At the r2SCAN level, cubic perovskite yttrium orthoaluminate shows a cell volume per atom of 10.0 A^3/atom. Experimentally, YAlO3 (P63/mmc) has a volume of 12.34 Å³/atom (diffraction).
At the GFN1-xTB (tight binding) level, brookite titanium dioxide (biaxial ε∥ = -4.5%, (001) plane) shows a ΔE vs. the undeformed cell of 35.62 meV per atom and a half-trace of the in-plane stress tensor (compression negative) of -13.86 GPa.
At the PET-MAD-S 1.6 (machine-learned potential) level, monoclinic VTiGeSi₃ (C2) (+1.6% strain along [001], no Poisson relaxation) shows a ΔE vs. the undeformed cell of 3.803 meV per atom and a uniaxial stress (tension positive) of 5.457 GPa.
At the LDA level, WMoGeSi3 (P4mm) shows a unit cell dimension a of 3.206 Å, a unit-cell edge length c of 7.873 Å, a crystallographic density Dx of 8.963 g/cc and an average nearest-neighbor distance of 2.584 Å.
According to rev-vdW-DF2, monoclinic PtSbS₃ (C2/m) has a density of states within about 0.2 eV of the Fermi energy of 0.314 states/eV per atom.
According to MACE-MPA-0 (machine-learned potential), cubic Mg₃BIn (Pm-3m) has a Voigt–Reuss–Hill shear modulus of 20.26 GPa, an aggregate Young's modulus Y (VRH) of 54.24 GPa, a C11 of 117.8 GPa, a C12 of 25.23 GPa, a C44 of 10.77 GPa and a Poisson's ratio (Voigt–Reuss–Hill average) of 0.339.
At the PBEsol level, a sheet of ZnGeBr6 (on the lattice of CdGeBr6) shows a theoretical Eg (direct) of 1.602 eV.
At the PBE level, Al3As2Sb (Cm) shows a hole effective mass mh* harmonically averaged over directions of 0.210 m0.
At the r2SCAN level, SnPbGe2 (Pmm2) (remark: doubtful: it includes the strain energy of another functional's geometry) shows an E_form of 0.16 eV per atom.
At the PBE level, orthorhombic VNb (Cmmm) (under +1.5% shear between [100] and [001]) shows a min. optical phonon freq. at Γ (imag. as negative) of 141.5 cm⁻¹.
According to AM05, trigonal Al₃PAsSb (P3m1) has a theoretical Eg (direct) of 0.658 eV.
At the PET-OMat-S (machine-learned potential) level, Pt7Cu3 (C2) shows a cell volume per atom of 14.7 A^3/atom.
According to PBE, trigonal MoV₃Ti₂N₆ (P3m1) (under 15 GPa) has a cell volume per atom of 8.8 A^3/atom.
At the PBE0@PBE level, monoclinic SnGeSi₆ (Cm) (biaxial ε∥ = +0.8%, (010) plane) shows a theoretical energy band gap of 1.46 eV.
At the revTPSS level, rock-salt RbBr (Fm-3m) (at 2 GPa) shows a theoretical energy band gap of 4.96 eV. Experiment gives RbBr (rocksalt, Fm-3m) at ambient pressure a band gap of 7.4 eV.
At the PBEsol level, monoclinic Al₂Ga₂InAs₅ (Cm) (+2% [010] uniaxial strain) shows a theoretical Eg (direct) of 0.484 eV.